With DFT-PBE, we obtain for Co2 Ru1 in No. 12 a calculated Eg of 0.0 eV.
With PW91, we obtain for niobium arsenide in No. 194 a calculated Eg of 0.0 eV. Experimentally, NbAs (I41md) has a band gap of 0 eV (metallic, no gap).
With DFT (r2SCAN), we obtain for TaNbN2 in Pmm2 (+1.5% shear strain between [100] and [001]) a calculated Eg of 0.0 eV.
Calculations on Lu2 Nb1 O8 Ta1 in No. 3 (-1.2% biaxial strain in the (010) plane) with DFT-PBE yield a calculated Eg of 3.7 eV.
Calculations on Ge1 S1 Se1 Zn1 in No. 187 with hybrid DFT (HSE06) yield a calculated Eg of 0.0 eV.
Calculations on ScMoMnCo in P4mm with DFT (r2SCAN) yield a calculated Eg of 0.0 eV.
With GW (G0W0@PBE), we obtain for Ruddlesden-Popper Sr2ZrO4 in I4/mmm (-4.5% biaxial strain in the (001) plane) a calculated Eg of 5.5 eV.
Calculations on RbF in F-43m with PBE+D3(BJ) yield a calculated Eg of 4.7 eV. Experiment gives RbF (NaCl structure, Fm-3m) a band gap of 10.3 eV.
With optB86b-vdW, we obtain for MnFePd6 in P4/mmm a calculated Eg of 0.0 eV.
Calculations on KBeN in Cmce with HSEsol yield a calculated Eg of 2.7 eV.
With HSE06@PBE, we obtain for wurtzite GaN in P63mc a calculated Eg of 3.2 eV. In experiments on GaN (P63mc), the band gap is 3.39 eV (bulk).
Calculations on Pb2HfTiO6 in Fm-3m (-1% biaxial strain in the (001) plane) with DFT (r2SCAN) yield a calculated Eg of 2.8 eV.